DFT results

1. PdNiSi (F-43m): DFT-PBEsol ΔHf -0.2 eV per atom
2. Be2Zn3S3Se2 (R3m): DFT-PBEsol electron effective mass 0.21 mₑ
3. SnCaNa2O4 (C2/m, monoclinic), (010) plane strained biaxially by -0.8%: HSE06@PBE calculated bandgap energy 3.8 eV
4. ordered Ti0.5Zr0.5S2 (P3m1, trigonal), +1.5% uniaxial deformation along [11-20], cell otherwise fixed: PET-MAD-S 1.6+D3(BJ) (machine-learned potential) (remark: without LO-TO splitting) maximum zone-center phonon frequency (no LO-TO splitting) 375 cm^-1
5. ScNaRbCsF6 (P4/nmm, tetragonal): DFT-PBE atomic volume 17 Å3/atom
6. In2PN (P-4m2): PET-OMAD-S (machine-learned potential) minimum optical phonon frequency ω_min at the Γ point (imaginary modes negative) 90.00 cm^-1
7. alpha-silicon nitride (P31c, trigonal), (10-10) plane strained biaxially by -0.8%: DFT-PBE calculated lowest direct band-gap energy E_dir 4.634 eV [measured: unstrained Si3N4 (P31c): optical gap = 5.6 eV (powder, diffuse reflectance edge)]
8. Na3SrYSe4 (P-43m), on the lattice of Na3CaYSe4: DFT (LDA) calculated lowest direct band-gap energy E_dir 2.438 eV
9. Zr8CaPb7O24 (Pm-3m, cubic): DFT-PBE atomic volume 15 Å3/atom
10. MgCaCl4 (P4/mmm, tetragonal): DFT-PBEsol minimum optical phonon frequency ω_min at the Γ point (imaginary modes negative) -97.17 cm^-1, mean electronic dielectric constant ε∞ 3.334, direction-averaged n(0) 1.826, birefringence Δn (ne − no) 0.006
11. Ga7InPAs7 (Cm, monoclinic): DFT-HSE06 calculated lowest direct band-gap energy E_dir 0.906 eV
12. Al7Rh3MoW (P312, trigonal): DFT-r2SCAN ΔHf -0.4 eV per atom
13. cubic perovskite thallium manganese fluoride, under uniaxial strain of +1.5% in the [001] direction: DFT-PBE (remark: doubtful) electron effective mass 0.50 mₑ
14. InAlN2 (P3m1), +1% biaxial strain in the (0001) plane: AM05 calculated lowest direct band-gap energy E_dir 0.931 eV [measured: Al0.5In0.5N (alloy, wurtzite, P63mc): optical gap = 2.56 eV (film, sputtered on sapphire, degenerate n-type 10^20-10^21 cm-3, Burstein-Moss shifted)]
15. orthorhombic VCaO3: PBE+U a 5.467 Å, b lattice parameter 7.742 Å, unit-cell edge length c 5.315 Å [measured: b = 7.543 Å (orthorhombic GdFeO3-type perovskite, four-axes X-ray diffraction, on the paper's own axes)]
16. PdPt3Ge2Si2 (Pm, monoclinic), P = 4 GPa: DFT-r2SCAN atomic volume 15 Å3/atom